tetragonal BaC$_4$O$_4$ (barium squarate) [I4/mcm, no. 140] | r²SCAN | volume: 14.0 Å³/atom; vs expt.: volume 13.94 Å³/atom (diffraction)